Compound	Space group	Case	Method	Volume [Å^3/atom]	measured
Nb₂Mg₃O₈	#166	-	PET-OMAD-S+D3(BJ) (machine-learned potential)	11.7	-
AlTiY	#129	-	r2SCAN+SOC	22.7	-
CaPb2SnTe4	P4/mmm	-1.2% biaxial strain in the (001) plane	r2SCAN	33.1	-
Zn₃AuMg₂	#166	-	BLYP	17.6	-
MgKAsCl₆	#149	-	PBEsol+D3	26.2	-
ordered In₁.₅Ga₀.₅Te₃	#146	-	HSE06	31.1	-
dicalcium silicate (Ca₂SiO₄)	#11	-	r2SCAN	13.1	Ca2SiO4 (P21/c): volume = 12.38 Å³/atom (diffraction)
TaMoN2	P321	-	HSEsol+SOC	10.8	-
InGa3P2Sb2	Pm	-	HSEsol	24.9	-
AlGa₂Y₂N₅	#160	-	LC-ωPBE	13.5	-
Pt₅Rh	#65	ε_biax = -1.5% in the (010) plane	PBEsol	14.6	-
Ag₂ZnSc	#99	-	r2SCAN	17.7	-